Simulation summary

crystal, space group, case, method, remark, theoretical band gap Eg [eV], measured
BiSc4Te2Se, "I4/mmm, no. 139", -, SOGGA, -, 0.0, -
VZrS3Se, "Pm, no. 6", -0.75% uniaxial strain along [010], HISS, "doubtful: the run may have ended in a false, metastable or unconverged electronic or spin state", 0.0, -
FeC6Ge2N6, "P-3, no. 147", at 2 GPa, HSE06, "doubtful: the cells may differ in a second way, such as a distortion that only some of them made, so their differences needn't come from the stated change", 4.8, -
Al2In3P5, "R3m, no. 160", -2% biaxial strain in the (11-20) plane, HSE06, -, 1.6, "Al2In3P5 (alloy, P63mc): band gap = 2.23 eV (nanostructure, 300 K, photoluminescence)"
C7H5Br2NO2, "P-1, no. 2", at 4.5 GPa, r²SCAN+rVV10, -, 2.7, -
La8Al2Sb2SeS3, C2/m, -, HSE06, -, 0.0, -
Ru2NbTa3, "P1, no. 1", -, HSE06, -, 0.0, -
TiSnSSe3, Cm, +1% biaxial strain in the (100) plane, rev-vdW-DF2, -, 0.0, -